DFT results

With DFT-HSE06, we obtain for CuZrF₆ (copper(II) hexafluorozirconate) (P-31c) a magnetic moment of 0.12 μB/atom.

With OFR2, we obtain for Rh₂Pd₇ (Fmmm) (remark: doubtful) a magnetic moment of 0.43 μB/atom.

With DFT (LDA), we obtain for VFeAs2 (Pmc21) (spins up-down-up-down) a magnetic moment of 0.00 μB/atom.

Calculations on VFeGaC (P-3m1) with DFT-r2SCAN yield a magnetic moment of 0.39 μB/atom.

With DFT-r2SCAN, we obtain for Fe5PtPdNi (Amm2) (+0.5% biaxial strain in the (001) plane) a magnetic moment of 2.00 μB/atom.

Calculations on Co₄Ag (R-3m) with DFT-HSE06 yield a magnetic moment of 1.52 μB/atom.

Calculations on Ca₂MnBr₆ (R-3) with DFT-HSE06 yield a magnetic moment of 0.56 μB/atom.

Calculations on TiAg₈ (I4/mmm) with DFT (LDA) yield a magnetic moment of 0.09 μB/atom.

Calculations on Fe₂GaSi (P4/mmm) with MS-B86bl yield a magnetic moment of 0.00 μB/atom.

With DFT-r2SCAN, we obtain for Ni₉AuSn₂ (P4/mmm) a magnetic moment of 0.23 μB/atom.

With TM, we obtain for Ni₆IrPt (P4/mmm) a magnetic moment of 0.66 μB/atom.

With MS-B86bl, we obtain for FeCo15Ni4 (P4/mmm) a magnetic moment of 1.62 μB/atom.

Calculations on Ni₅Cu₃ (R-3m) with DFT-PBEsol (remark: doubtful) yield a magnetic moment of 0.23 μB/atom.

With r2SCAN+rVV10, we obtain for Cr₄TiC₅ (R-3m) a magnetic moment of 0.72 μB/atom.

Calculations on Mn₂Fe₃Ni₂ (I4mm) with DFT-r2SCAN (remark: doubtful) yield a magnetic moment of 1.28 μB/atom.

With MGGAC, we obtain for D023 MnPd3 (I4/mmm) a magnetic moment of 1.27 μB/atom.

Calculations on BiTl2FeO6 (R3) with DFT-HSE06 (remark: not the ground state) yield a magnetic moment of 0.50 μB/atom.

With mBJ, we obtain for BaMn₂F₆ (P-31m) (keeping the SrMn₂F₆ lattice) a magnetic moment of 1.11 μB/atom.

Calculations on MoRuIrO6 (P3m1) (-3.6% biaxial strain in the (0001) plane) with DFT-PBEsol yield a magnetic moment of 0.16 μB/atom.

Calculations on CuOF (C2/m) with HISS yield a magnetic moment of 0.33 μB/atom.

Calculations on Sr₃RuFe₂S₉ (P-3m1) with DFT-PBEsol yield a magnetic moment of 0.34 μB/atom.

With rMS-RPBEl, we obtain for VSeS (R-3m) (on the lattice of TaSeS) a magnetic moment of 0.35 μB/atom.

Calculations on FeMnSb₂O₈ (Cmmm) with DFT-HSE06 yield a magnetic moment of 0.75 μB/atom.

With WC, we obtain for MnIr₂Ge (Fm-3m) a magnetic moment of 1.23 μB/atom.

Calculations on Fe₃Sn (Pm-3n) with v2-sregTM yield a magnetic moment of 1.94 μB/atom. In experiments on Fe3Sn (P63/mmc), the saturation moment per atom is 1.7 μB (single crystal, 2 K, SQUID magnetometry).

Calculations on CrIr₅ (Cmmm) (parallel spins) with DFT (LDA) yield a magnetic moment of 0.14 μB/atom.

Calculations on VPt3 (P63/mmc) with DFT (LDA) (remark: doubtful: the run may have ended in a false, metastable or unconverged electronic or spin state) yield a magnetic moment of 0.00 μB/atom. Experimentally, VPt3 (Pm-3m) has a saturation moment per atom of 0.025 μB (4.2 K, high-field magnetization to 150 kOe).

With SOGGA, we obtain for USn (R-3m) (+2.4% strain applied along the [0001] axis) a magnetic moment of 0.98 μB/atom.

Calculations on CeNi2In (Fm-3m) (on the lattice of CeAu2In) with DFT (LDA) yield a magnetic moment of 0.00 μB/atom.

Calculations on Mo₂Re₂S₃Te₅ (P3m1) with DFT-r2SCAN yield a magnetic moment of 0.08 μB/atom.

With DFT-r2SCAN, we obtain for NbFe₂Pd₈ (C2/m) a magnetic moment of 0.70 μB/atom.

With PBEsol+U+SOC, we obtain for Rb₂MoOCl₅ (I4mm) a magnetic moment of 0.11 μB/atom.